{"formula": "wurtzite GaN co-doped with Ca (33.3% of cation sites) and Nb (16.7% of cation sites)", "case": "stress-free, Ga24Ca16Nb8N48 SQS supercell, one configuration", "xc": "hybrid DFT (HSE06)", "remark": "not checked against measurements", "a-axis lattice parameter [angstrom]": 3.468, "c-axis length [angstrom]": 5.404}
{"formula": "vacancy-compensated Gd-doped Pca2₁ Hf0.25Zr0.75O2, Gd on 12.5% of cation sites and vacancies on 3.12% of O sites", "case": "stress-free, Zr21Hf7Gd4O62 SQS supercell, one configuration", "xc": "hybrid DFT (HSE06)", "remark": "not checked against measurements; the polar phase is strongly distorted; a more distorted form of the stress-free polar phase is lower", "a-axis lattice parameter [angstrom]": 5.261, "cell length b [angstrom]": 5.126, "c-axis length [angstrom]": 5.131}
{"formula": "the 180° domain wall on (11-20) in wurtzite Al0.333Sc0.333Ga0.333N", "case": "the armchair inversion boundary, one random arrangement of 240 sites", "xc": "r²SCAN+rVV10", "a-axis lattice constant of the single-domain state [angstrom]": 3.277, "unit-cell parameter c in the single-domain state [angstrom]": 5.110}
{"formula": "L21 InCu2Lu", "experiment": "a = 6.509 Å (diffraction)", "xc": "DFT (r2SCAN)", "a-axis length [angstrom]": 6.4931}
{"formula": "ReLu2C2", "sg": "Pnma", "case": "short axis b, intermediate axis a, long axis c", "xc": "DFT (r2SCAN)", "a-axis length [angstrom]": 6.440, "unit cell dimension b [angstrom]": 4.959, "unit cell dimension c [angstrom]": 9.621}
{"formula": "GaHf2Sb3", "sg": "P-4m2", "experiment": "a = 3.898, c = 8.627 Å (X-ray powder diffraction)", "xc": "DFT (r2SCAN)", "a-axis length [angstrom]": 3.909, "unit cell dimension c [angstrom]": 8.687}
{"formula": "(21-30) 180° domain wall in wurtzite Al0.870B0.130N", "case": "IDB* structure, kink-kink separation 2.5 cells, kink-mediated wall motion using the existing kinks, one random occupation of 216 sites", "xc": "r²SCAN+rVV10", "a-axis lattice constant of the single-domain state [angstrom]": 3.041, "unit-cell parameter c in the single-domain state [angstrom]": 4.871}
{"formula": "polar orthorhombic (Pca21) Hf0.5Zr0.5O2 with Ti on 12.5% of the cation sites", "case": "stress-free, one quasi-random Hf14Zr14Ti4O64 cell", "xc": "DFT (LDA)", "remark": "not checked against measurements", "a-axis lattice parameter [angstrom]": 5.171, "cell length b [angstrom]": 4.953, "c-axis length [angstrom]": 4.983}
{"formula": "wurtzite AlN co-doped with Zn (16.7% of cation sites) and Zr (16.7% of cation sites)", "case": "(0001)-oriented film at +1% biaxial strain, single Al32Zn8Zr8N48 special quasirandom structure", "xc": "DFT (r2SCAN)", "remark": "not checked against measurements", "a-axis lattice parameter [angstrom]": 3.257, "c-axis length [angstrom]": 5.025}
{"formula": "orthorhombic PtGe", "case": "short axis b, intermediate axis a, long axis c", "experiment": "a = 5.732, b = 3.701, c = 6.088 Å (diffraction, on the paper's own axes)", "xc": "DFT (r2SCAN)", "a-axis length [angstrom]": 5.773, "unit cell dimension b [angstrom]": 3.714, "unit cell dimension c [angstrom]": 6.125}
{"formula": "PtCaSi", "sg": "P2_13", "experiment": "a = 6.32 Å (LaIrSi type)", "xc": "DFT (r2SCAN)", "a-axis length [angstrom]": 6.344}
{"formula": "polar orthorhombic (Pca21) Hf0.5Zr0.5O2 with Ti on 6.25% of the cation sites", "case": "(111)-oriented film at -3% biaxial strain, single Hf15Zr15Ti2O64 special quasirandom structure", "xc": "r²SCAN+rVV10", "remark": "not checked against measurements", "a-axis lattice parameter [angstrom]": 5.169, "cell length b [angstrom]": 4.968, "c-axis length [angstrom]": 4.999}
{"formula": "anatase TiO2 with 3 Ga for Ti and 1 interstitial Ga in 12 formula units", "case": "lowest arrangement found, stress-free, space group P1, the ideal anatase cell's axes a ≤ b", "xc": "r²SCAN+rVV10", "remark": "not checked against measurements", "cell length a [angstrom]": 3.815, "unit-cell dimension b [angstrom]": 3.835, "cell length c [angstrom]": 9.452, "V/f.u. [Å^3]": 34.57, "maximum absolute deviation of the lattice angles α, β, γ from 90° [°]": 0.1}
{"formula": "zinc blende GaN with compensating vacancies on 2.08% of the cation sites and compensating vacancies on 2.08% of the N sites", "case": "stress-free, Ga47N47 cell", "xc": "r²SCAN+rVV10", "a-axis lattice parameter [angstrom]": 4.486}
{"formula": "wurtzite AlN co-doped with Ca (12.5% of cation sites) and Sn (12.5% of cation sites)", "case": "stress-free, Al36Ca6Sn6N48 SQS supercell, one configuration", "xc": "r²SCAN+rVV10", "remark": "not checked against measurements", "a-axis lattice parameter [angstrom]": 3.237, "c-axis length [angstrom]": 5.146}
{"formula": "Ruddlesden-Popper Sr3Ti2O7", "case": "(001) film at -1% biaxial strain, space group I4/mmm, the ideal Ruddlesden-Popper cell's axes a ≤ b", "xc": "DFT-PBEsol", "remark": "not checked against measurements", "cell length a [angstrom]": 3.847, "unit-cell dimension b [angstrom]": 3.847, "cell length c [angstrom]": 20.359, "V/f.u. [Å^3]": 150.69, "mean interoctahedral B–X–B bond angle [°]": 178.6}